DFT results

According to DFT (r2SCAN), Sn5Si2C [P3m1, no. 156] (under 2 GPa) has a lattice constant a of 4.123 Å, a lattice constant c of 13.79 Å, a density of 5.413 g/cm³, a mean distance to the nearest neighbour of 2.393 Å, a shortest distance from C to its first shell of neighbours of 1.888 Å and a longest distance from C to its first shell of neighbours of 1.888 Å.

According to DFT (r2SCAN), Cd2Hg2ZnS5 [R3m, no. 160] has a lowest optical phonon at the zone centre (negative if imaginary) of 18.99 cm⁻¹.

According to DFT (r2SCAN), AlB [R-3m] has a density of states within about 0.2 eV of the Fermi level of 0.182 states/eV per atom, a mean Fermi velocity of 13.77 10⁵ m/s, a Drude plasma energy (mean over directions) of 9.822 eV, a Drude plasma energy (in the basal plane) of 9.941 eV, a Drude plasma energy (along c) of 9.581 eV and a resistivity times mean free path, ρλ (mean over directions) of 7.715 10⁻¹⁶ Ω m².

According to r²SCAN+rVV10, Sc3HfZr2Ni6 [C2/m, no. 12] has a computed band gap of 0.00 eV.

At the DFT (r2SCAN) level, Be2Mg2Se3Te [R3m, no. 160] (uniaxial [1-100] strain of -1%) shows a static dielectric constant of 8.5.

According to DFT-LDA, Si5CGe4 [I-4m2, no. 119] (under 12 GPa) has a density of states within about 0.2 eV of the Fermi level of 0.076 states/eV per atom.

According to optB88-vdW+U, AgPbInS3 [Cm] has an electron effective mass of 0.47 m_e.

According to AM05, Ti2VMoC4 [P2/m, no. 10] (remark: doubtful: it includes the strain energy of another functional's geometry) has a formation energy of -0.59 eV/atom.

According to DFT (PBEsol), Al3Rh3Ni2PdZn3 [Imm2, no. 44] has a formation energy of -0.66 eV/atom.

At the DFT (r2SCAN) level, CsRb2WO3F3 [R3, no. 146] shows an elastic Debye temperature of 206.9 K.

At the PET-OMat-S (machine-learned potential) level, Cr2Ni [Fd-3m, no. 227] (remark: without LO-TO splitting) shows a highest zone-center phonon of 317 cm-1.

According to DFT-LDA, IrSn2 [Fm-3m, no. 225] has a formation energy of -0.21 eV/atom.

According to hybrid DFT (HSE06), Cu2ZnSiS3Te [Cm] has a computed smallest direct gap of 1.927 eV and a hole mass (harmonic mean over directions) of 0.701 m_e.

At the DFT-LDA level, La3AuN3 [P4/mmm, no. 123] shows a density of states within about 0.2 eV of the Fermi level of 0.272 states/eV per atom.

At the MACE-MPA-0 (machine-learned potential) level, MgCdHg2Se4 [Cm] shows a lowest optical phonon at the zone centre (negative if imaginary) of 23.12 cm⁻¹.

According to DFT (PBEsol), CaTiO3 [R3c, no. 161] has a mean lattice thermal conductivity at 300 K of 4.691 W/(m K), a lattice thermal conductivity across the c axis at 300 K of 4.473 W/(m K), a lattice thermal conductivity along the c axis at 300 K of 5.128 W/(m K) and a mean lattice thermal conductivity at 300 K with a single isotope of each element of 4.705 W/(m K). In the lab, CaTiO3 (Pnma) shows a thermal conductivity of 4.39 W/(m K) (335.2 K), a thermal conductivity of 4.06 W/(m K) (polycrystal, 95.2% dense, 320 K, less the electrons' part, laser flash) and a thermal conductivity of 4.7 W/(m K) (298 K).

According to DFT (PBEsol), Rb2ZnO2 [Ibam, no. 72] has an electron effective mass of 0.32 m_e.

According to HSE06+D3, cinnabar (HgS) [P3221] has a lattice constant a of 4.280 Å, a lattice constant c of 9.618 Å, a density of 7.596 g/cm³, a mean distance to the nearest neighbour of 2.366 Å, a shortest distance from S to its first shell of neighbours of 2.366 Å and a longest distance from S to its first shell of neighbours of 2.366 Å. In the lab, it shows a = 4.149, c = 9.495 Å (α, cinnabar) and a density of 8.1 g/cm³ (alpha, 298 K).

At the DFT (r2SCAN) level, V6WSn [Pm-3, no. 200] shows a volume of 14.5 Å³/atom.

According to PET-OMat-S+D3(BJ) (machine-learned potential), Mg2CdHg4Se7 [R3m, no. 160] has a volume of 28.3 Å³/atom.

At the DFT (PBEsol) level, Li2SiS3 [Cmc21, no. 36] shows a static dielectric constant of 7.1.

At the DFT-LDA level, InAl3SbAs3 [P3m1, no. 156] (-3% isotropic strain within the (10-10) plane) shows an energy relative to the unstrained cell of 19.29 meV/atom and a mean in-plane stress, positive in tension of -4.115 GPa.

According to MS1, AlB2-type ZrB2 [P6/mmm, no. 191] (+0.5% isotropic strain within the (10-10) plane) has a volume of 10.3 Å³/atom. When unstrained ZrB2 (P6/mmm) is measured, the volume is 10.18 Å³/atom (diffraction).

According to AM05, BaScCuTe3 [Cmcm, no. 63] has a computed band gap of 0.20 eV.